DFT results

compound, space group, system, measured, method, remark, result
Cd₂Zn₃S₄Se (100) surface, "I4̄m2, tetragonal", 7.9 Å thick, -, PBEsol, -, calculated smallest direct gap 1.806 eV
K₂CdGeO₄, "I4̄, tetragonal", -, -, HISS, -, calculated smallest direct gap 4.909 eV
TaPtAl, "F4̄3m, cubic", -, -, HSE03, -, calculated smallest direct gap 1.050 eV
Ba₄SSe₃ (112̄0) surface, "R3̄m, rhombohedral", 4.6 Å thick, -, HISS, -, calculated smallest direct gap 3.546 eV
zinc(II) selenide, "Pmmn, orthorhombic", -, ZnSe (F-43m): band gap 2.7 eV (bulk), HSE06, -, calculated smallest direct gap 2.425 eV
Ba₅Bi₂O₂ (110) surface, "C2/m, monoclinic", 10.3 Å thick, -, HSE12, -, calculated smallest direct gap 1.115 eV
Sn₂BiSbSe₅ (010) surface, "Cm, monoclinic", 11.7 Å thick, -, HSE06, -, calculated smallest direct gap 1.367 eV
β-lead(IV) oxide (100) surface, "P4₂/mnm, tetragonal", 12.5 Å thick, -, LDA, doubtful: the gap is so narrow that the bands may be crossed or inverted, calculated smallest direct gap 0.123 eV
HgGeS, -, "(112̄0) slab, about 9 Å thick, with lead in place of the outermost germanium", -, HSE06, -, calculated smallest direct gap 1.302 eV
Zr₂Sn₃S₇Se₃, "Cm, monoclinic", "2D sheet, 1L", -, TM, -, calculated smallest direct gap 1.284 eV
HgTl₂SnI₄ (010) surface, "C2/m, monoclinic", 11.6 Å thick, -, r2SCAN+D3(BJ)-ATM, -, calculated smallest direct gap 1.811 eV
calcium orthostannate (100) surface, "Pbam, orthorhombic", 11.5 Å thick, bulk Ca2SnO4 (Pbam): band gap 5.05 eV, PBEsol, -, calculated smallest direct gap 1.897 eV
HfTeSe₄, "C2/m, monoclinic", "2D sheet, 2 monolayers", -, r²SCAN, -, calculated smallest direct gap 1.045 eV
Bi₅SbS₃Te₆, "Cm, monoclinic", "2D sheet, 1L", -, r2SCAN+D3(BJ)+SOC, -, calculated smallest direct gap 0.550 eV
lithium hexafluoroplumbate (112̄0) surface, "P3̄1m, trigonal", 10.1 Å thick, -, PBEsol, -, calculated smallest direct gap 0.640 eV
PbZnTe₂, "P3m1, trigonal", "2D sheet, 2 monolayers", -, GW (G₀W₀@r2SCAN), -, calculated smallest direct gap 2.116 eV
lithium iodide (110) surface, "Fm3̄m, cubic", 4.2 Å thick, "bulk LiI (NaCl structure, Fm-3m): band gap 6.1 eV", HSE06, -, calculated smallest direct gap 4.840 eV
Ba2InO3F, P4/nmm, "(100) surface, 10.4 Å film", -, HSE06, -, calculated smallest direct gap 3.196 eV
Ba₂HfS₂Se₂ (100) surface, "I4/mmm, tetragonal", 9.8 Å thick, -, HSE06, -, calculated smallest direct gap 2.305 eV
AgInP₂Se₆, "P3̄1c, trigonal", "2D sheet, 1L", -, HSE06+D3, -, calculated smallest direct gap 2.180 eV
MgCd₂Zn₃S₆, "P31m, trigonal", -, -, r²SCAN, -, calculated smallest direct gap 2.350 eV
Ga₂TeSe, "C2/m, monoclinic", "2D sheet, 2 monolayers", "GaTe0.5Se0.5 (alloy, monoclinic, C2/m): band gap 1.8 eV (nanostructure, photoluminescence)", HSE12, -, calculated smallest direct gap 2.158 eV; hole mass (harmonic mean over directions) 2.090 m_e
magnesium orthogermanate (001) surface, "Fddd, orthorhombic", 10.8 Å thick, "Mg2GeO4 (spinel, Fd-3m): optical gap 5.1 eV (film, spectroscopic ellipsometry)", r2SCAN+D3(BJ)-ATM, -, calculated smallest direct gap 3.654 eV
CaCuBi (010) surface, "Pnma, orthorhombic", 11.5 Å thick, -, MS1, doubtful: the gap is so narrow that the bands may be crossed or inverted, calculated smallest direct gap 0.162 eV